Simulation summary

MnVO4 [Imma, no. 74] was studied in r2SCAN+U and HSE06, where its frequency of the strongest IR mode equals 599 cm-1, its integrated intensity of the strongest infrared absorption band equals 1660 km/mol, its total infrared intensity equals 7895 km/mol and its wavenumber of the highest-lying longitudinal polar phonon equals 911 cm-1.
GaGeS [R-3m, no. 166] was studied in r2SCAN + spin-orbit coupling (remark: The undoped crystal's own electrons and holes change the coefficient by 10 μV/K or more up to 10¹⁸ per cm³ at 600 K and up to 10¹⁹ at 900 K, and the second set's often at heavier doping and lower temperature too. Those values, of which some even have their sign reversed, hang on the gap, and on giving electrons and holes the same relaxation time. r2SCAN usually makes a gap too narrow. HSE06 gives these bands a gap of 0.67 eV), where its σaa/τ at zero doping and T = 300 K equals 0.0028 ×10¹⁸ per Ω m s, its σaa/τ at zero doping and T = 600 K equals 0.15 ×10¹⁸ per Ω m s, its σaa/τ at zero doping and T = 900 K equals 0.73 ×10¹⁸ per Ω m s, its c-axis electrical conductivity per relaxation time σ/τ of the undoped material at 300 K equals 0.0014 ×10¹⁸ per Ω m s, its c-axis electrical conductivity per relaxation time σ/τ of the undoped material at 600 K equals 0.075 ×10¹⁸ per Ω m s and its c-axis electrical conductivity per relaxation time σ/τ of the undoped material at 900 K equals 0.32 ×10¹⁸ per Ω m s.
Zn3(BO3)2 [C2/c, no. 15] was studied in r²SCAN, where its high-frequency dielectric constant equals 3.04, its phonon contribution to the static permittivity equals 4.35, its RI equals 1.74, its birefringence δ equals 0.108, its reflectivity below the band gap equals 0.073 and its electronic contribution to the polarizability equals 11.8 Å³ per formula unit. In experiments on Zn3(BO3)2 (phase not stated), the refractive index is 1.72 (at 589 nm, greatest principal value).
Within r2SCAN+U+rVV10, MnCl2·2H2O [C2/m, no. 12] is found to have a cell volume per atom of 12.6 Å^3/atom. In experiments on it, the volume is 13.22 Å³/atom (diffraction).
Within HSE, β-Cu2V2O7 is found to have a high-frequency dielectric constant of 4.11, a RI of 2.03, a birefringence δ of 0.210, a reflectivity below the band gap of 0.115 and an electronic contribution to the polarizability of 17.7 Å³ per formula unit. Experimentally, it has a refractive index of 2.055 (β, at 589 nm).
SrC2-II was studied in r²SCAN, where its Sr rms displacement from equilibrium along a, ⟨u_a²⟩^(1/2), at 298 K equals 0.109 Å, its square root of the b-axis mean-square displacement of Sr at 298 K equals 0.110 Å, its 298 K rms displacement ⟨u_c²⟩^(1/2) of strontium atoms equals 0.116 Å, its C rms displacement from equilibrium along a, ⟨u_a²⟩^(1/2), at 298 K equals 0.146 Å, its square root of the b-axis mean-square displacement of C at 298 K equals 0.129 Å and its 298 K rms displacement ⟨u_c²⟩^(1/2) of carbon atoms equals 0.133 Å.
Cu2MgO4 [I41/a] was studied in HSE, where its high-frequency dielectric constant equals 7.12, its RI equals 2.67, its birefringence δ equals 0.593, its reflectivity below the band gap equals 0.207 and its electronic contribution to the polarizability equals 10.7 Å³ per formula unit.
Within r²SCAN, NaLi2PO4 [Pnma, no. 62] (remark: without LO-TO splitting) is found to have a maximum zone-center phonon frequency (no LO-TO splitting) of 1119 cm-1.
Rb2Hg2PdCl8 [C2/m, no. 12] was studied in r2SCAN+rVV10, where its specific heat at constant volume at 298 K equals 0.320 J/(g K).
BaSbAsO6 [P312, no. 149] (T = 600 K) was studied in r²SCAN, where its κL along a equals 4.8 W/(m K), its lattice contribution to the b-axis thermal conductivity equals 4.8 W/(m K) and its κL,c equals 2.2 W/(m K).
ilmenite-type LiAsO3 was studied in r²SCAN, where its high-frequency dielectric constant equals 3.34, its phonon contribution to the static permittivity equals 6.81, its RI equals 1.83, its birefringence δ equals 0.203, its reflectivity below the band gap equals 0.086 and its electronic contribution to the polarizability equals 4.96 Å³ per formula unit.
Within HSE06 + spin-orbit coupling, Sr2Sb2O2S3 [C2/m, no. 12] is found to have an undoped Seebeck coefficient along the best-conducting direction at 900 K of -499 uV/K, a Seebeck coefficient α without doping (second most conductive axis, T = 900 K) of 606 uV/K and a thermopower S at 900 K (undoped, direction of third-highest electrical conductivity) of 561 uV/K.
Within r²SCAN, Ag2Al2TeS3 [C2, no. 5] (remark: signs depend on the cell's orientation) is found to have a nonlinear optical coefficient d23 of -9.43 pm/V, a nonlinear optical coefficient d14 of -7.46 pm/V, a nonlinear optical coefficient d22 of -6.69 pm/V and a nonlinear optical coefficient d16 of -0.62 pm/V.
Holes in Ca4AsNSe [I4mm, no. 107] was studied in HSE06 + spin-orbit coupling, where its thermopower S with 1e+18 carriers/cm³ at 600 K equals 558 uV/K, its thermopower S with 1e+19 carriers/cm³ at 600 K equals 363 uV/K, its thermopower S with 1e+20 carriers/cm³ at 600 K equals 188 uV/K and its thermopower S with 1e+21 carriers/cm³ at 600 K equals 73 uV/K.
Ba3Ge2B6O16 [P-1, no. 2] was studied in r²SCAN (remark: without LO-TO splitting), where its maximum zone-center phonon frequency (no LO-TO splitting) equals 1372 cm-1.
Tl2Te3O7 [P-1, no. 2] was studied in r²SCAN, where its mean phonon frequency ⟨ω⟩ for Tl atoms equals 54 cm-1, its mean phonon frequency ⟨ω⟩ for Te atoms equals 172 cm-1 and its mean phonon frequency ⟨ω⟩ for O atoms equals 386 cm-1.
Bi2MgMnO6 [R3] was studied in HSE, where its high-frequency dielectric constant equals 6.03, its RI equals 2.46, its birefringence δ equals 0.063, its reflectivity below the band gap equals 0.177 and its electronic contribution to the polarizability equals 17.9 Å³ per formula unit.
Within r2SCAN + spin-orbit coupling, AuAlTe2 [Ibam, no. 72] is found to have an intrinsic thermopower at 600 K of -188 uV/K and an intrinsic thermopower at 900 K of -147 uV/K.
MgIn2N2 [R-3m] was studied in r²SCAN, where its formation enthalpy equals -0.35 eV/atom.
Within r²SCAN, hexagonal La2O2S is found to have a static dielectric constant ε0 of 16.1.
Within r²SCAN, Sc2MoO6 [P42/mnm] is found to have a formation energy relative to the convex hull of 50 meV/atom, a cohesive energy per atom of 6.47 eV/atom and a crystal density of 4.45 g/cc.
Within r2SCAN + spin-orbit coupling, holes in Ba4TeSe3 [Pmmm, no. 47] is found to have a thermopower S with 1e+18 carriers/cm³ at 600 K of 634 uV/K, a thermopower S with 1e+19 carriers/cm³ at 600 K of 437 uV/K, a thermopower S with 1e+20 carriers/cm³ at 600 K of 252 uV/K and a thermopower S with 1e+21 carriers/cm³ at 600 K of 102 uV/K.
Within r2SCAN+rVV10, Ba2MgBiAs [Cmc2_1, no. 36] is found to have a root-mean-square displacement of Ba along one axis at 0 K of 0.042 Å, a root-mean-square displacement of Mg along one axis at 0 K of 0.062 Å, a root-mean-square displacement of Bi along one axis at 0 K of 0.036 Å and a root-mean-square displacement of As along one axis at 0 K of 0.046 Å.
Within r2SCAN + spin-orbit coupling, holes in InGeO3 [C2/c] is found to have a thermopower S with 1e+18 carriers/cm³ at 900 K of 785 uV/K, a thermopower S with 1e+19 carriers/cm³ at 900 K of 587 uV/K, a thermopower S with 1e+20 carriers/cm³ at 900 K of 389 uV/K and a thermopower S with 1e+21 carriers/cm³ at 900 K of 195 uV/K.